First-principles data

compound; space group; system; method; volume [Å³ per atom]; lab value
BCuHgSe₄Zn; I-4; -1% strain applied along the [100] axis; DFT (PBEsol); 21; -
ordered ZnSe₀.₂₅S₀.₂₅Te₀.₅; Aem2; -; PET-MAD-S 1.6+D3(BJ) (machine-learned potential); 24; -
Ba2ZnBi2; Ibam; +1.2% uniaxial strain along [010]; hybrid DFT (HSE06); 38; unstrained Ba2ZnBi2 (Ibam): volume 36.96 Å³/atom (200 K, diffraction)
Br₂CaCl₄KSb; C2; -; PET-OMat-S (machine-learned potential); 35; -
kotulskite (PdTe); P63/mmc; -; DFT (LDA); 20; volume 21.17 Å³/atom (diffraction)
HgPb₃S₄; P-43m; -; PET-OMAD-S (machine-learned potential); 32; -
Ga4AlAs5; I-4; -; GFN1-xTB (tight binding); 24; -
AgCu₅Ni₂; I4/mmm; -; DFT (r2SCAN); 12; -
PbCd3S4; Pm; +0.75% biaxial strain in the (001) plane; PET-OMat-S+D3(BJ) (machine-learned potential); 27; -
Hg₅S₃Se₂SnTe; Cm; -; DFT (r2SCAN); 25; -
Ta2TiMoSi4; Pmm2; -; SevenNet-l3i5 (machine-learned potential); 16; -
F₂O₆P₂Ti; P-3m1; -; rev-vdW-DF2; 13; -
In₂MgN₄Sn; I-42m; -; DFT (r2SCAN); 15; -
GeMo₃Nb₃Sn; R3; -; vdW-DF3-opt1; 17; -
BN₄Sc₃; Imm2; -; PET-MAD-S 1.6 (machine-learned potential); 12; -
ordered Mg₀.₂₅Zn₀.₇₅Se₀.₇₅Te₀.₂₅; Imm2; -; DFT (PBEsol); 25; -
AlBIn₂N₄; Pm; -; DFT (r2SCAN); 11; -
ordered ScBiTe₀.₅Se₀.₅; P4mm; -; hybrid DFT (HSE06); 26; -
Cu₉ScY₂; R-3m; -; DFT (r2SCAN); 15; -
Sc₃Zn₅; Cmmm; -; PET-OMAD-S (machine-learned potential); 17; -
Ba₃Pb₂Si₂; Immm; -; DFT (r2SCAN); 35; -
HfTiMoPd; P4mm; -; SCAN; 17; -
C₅FeO₅; C2/c; biaxial ε_∥ = +1.2%, (100) plane; rVV10; 15; unstrained C5FeO5 (C2/c): volume 16.01 Å³/atom (diffraction)
Ni8CuAu3; P-6m2; at 6 GPa; MACE-MPA-0 (machine-learned potential); 13; -
La2Cu2S5; P42/m; -; DFT (PBEsol); 21; -
CHf₃N₂; C2/m; C2/m-ordered, unlike-pair fraction 50%; DFT (r2SCAN); 12; -
Fe₂Ni₇; P-62m; -; DFT (PBEsol); 11; -
TaPt5; C2/m; -; PET-OMat-S (machine-learned potential); 16; -
ordered GeCdS₁.₅Te₀.₅; Cm; -; PET-MAD-S 1.6 (machine-learned potential); 23; -
ordered AlP₀.₅As₀.₅; R3m; biaxial ε_∥ = -2.4%, (10-10) plane; PET-OMAD-S (machine-learned potential); 21; -
AuZn2Pb; P4/mmm; -; PBEsol+D3(BJ); 18; -
Ni₃PdPt₃Si₂; I-4m2; at p = 6 GPa; DFT (r2SCAN); 14; -